Calculated properties

Crystal, Space group, Case, Method, Remark, Result, experiment
tetragonal CsO₂, -, ε_biax = -1.2% in the (001) plane, PET-OMat-S (machine-learned potential), without LO-TO splitting, highest zone-center phonon 1159 cm⁻¹, "unstrained CsO2 (I4/mmm): highest zone-centre phonon = 1134 cm⁻¹ (powder, 295 K, Raman)"
Ca₃SeO₆, "R3̄, no. 148", -, PBEsol, -, elastic constant C13 64.20 GPa; elastic constant C33 212.6 GPa; elastic constant C44 50.16 GPa; Poisson's ratio (Hill average) 0.295; longitudinal speed of sound in a polycrystal 6.987 km/s; transverse speed of sound in a polycrystal 3.768 km/s, -
iridium germanide (Ir₅Ge), "C2/m, no. 12", -, PET-MAD-S 1.6 (machine-learned potential), -, shear modulus (Hill average) 121.7 GPa; Young's modulus (Hill average) 316.5 GPa; Poisson's ratio (Hill average) 0.300; longitudinal speed of sound in a polycrystal 4.611 km/s; transverse speed of sound in a polycrystal 2.463 km/s; elastic Debye temperature 337.8 K, -
cesium gold bismuth phosphide (Cs₄Au₂BiP), "Amm2, no. 38", -, PBEsol, -, calculated smallest direct gap 1.074 eV, -
lanthanum lead tantalum oxide (LaPb₂TaO₆), "I4/m, no. 87", P = 6 GPa, r2SCAN, -, volume 14.8 Å³ per atom, -
Ni₄SiGe, "Pmn2₁, no. 31", -, PBEsol, -, elastic Debye temperature 403.4 K, -
C₇BrF₄N, "Pna2₁, no. 33", P = 4 GPa, HSE06+D3, -, calculated band gap 3.96 eV, -
intermetallic Nb₃MoCo₂Cu₂, "P4mm, no. 99", -, PBEsol, -, density of states within about 0.2 eV of the Fermi level 1.037 states/eV per atom, -
Ga₃AlNSb₃, "R3m, no. 160", -, LAK, -, density of states within about 0.2 eV of the Fermi level 0.124 states/eV per atom, -
hafnium telluride (Hf₂Te), "C2/m, no. 12", ε_biax = +2% in the (001) plane, HSEsol, -, density of states within about 0.4 eV of the Fermi level 0.494 states/eV per atom, -
strontium iridium oxide (SrIrO₃), "Imma, no. 74", -, r2SCAN, -, volume 12.4 Å³ per atom, -
lithium lead chromium oxide (Li₂PbCrO₄), "I4̄2m, no. 121", -, r2SCAN, doubtful: the cell is unstable against strain in DFT, elastic constant C44 1.24 GPa; Poisson's ratio (Hill average) 0.435; longitudinal speed of sound in a polycrystal 4.292 km/s; transverse speed of sound in a polycrystal 1.459 km/s; elastic Debye temperature 215.4 K, -
SnGeSi4N8, Pm, -, MACE-MPA-0 (machine-learned potential), -, volume 11.8 Å³ per atom, -
intermetallic MnPt₄Zn₃, "Pmmm, no. 47", -, BEEF-vdW, -, density of states within about 0.2 eV of the Fermi level 0.260 states/eV per atom; spin polarisation near the Fermi level -16.77 %; largest spin moment on one atom 3.886 μB, -
intermetallic Ni₃AgIn₅, "I4̄m2, no. 119", with the lattice vectors of Au₃AgIn₅, r2SCAN, -, reflectance at 589 nm 65.96 %; refractive index at 589 nm 2.590; extinction coefficient at 589 nm 4.189; refractive index at 193 nm 0.645; extinction coefficient at 193 nm 1.615, -
gallium vanadium oxide (GaVO₄), "I4₁/amd, no. 141", -, PBEsol, -, formation energy -2.08 eV per atom, -
KCdFBrCl, "Cm, no. 8", -, LC-ωPBE, doubtful: it includes the strain energy of another functional's geometry, energy relative to the Pm order with 57% unlike pairs -0.102 meV/atom, -
BaTi2O5, C2/m, at 12 GPa, r2SCAN, -, electron effective mass 0.89 electron masses, -
CuAgN₂C₂O₂, "P1̄, no. 2", ordered P1̄ structure with 0% unlike-atom pairs, r2SCAN+D3(BJ), -, volume 11.8 Å³ per atom, -
Na2Sb2SeS3, R-3m, -, HSE06, -, volume 23.5 Å³ per atom, -
MoRuCo, P21/m, -, PBEsol, -, elastic Debye temperature 499.4 K, -
thorium zirconium oxide (Th₂ZrO₆), "P3̄m1, no. 164", -, r2SCAN, -, volume 13.5 Å³ per atom, -
yttrium iron cobalt germanide (Y₂FeCoGe₄), "P1, no. 1", -, r2SCAN, "doubtful: the cells may differ in a second way, such as a distortion that only some of them made, so their differences needn't come from the stated change", energy relative to the Amm2 order -17.47 meV/atom, -
intermetallic V₂CoMg, "F4̄3m, no. 216", -, RPA@PBEsol, doubtful: it includes the strain energy of another functional's geometry, formation energy 0.25 eV per atom, -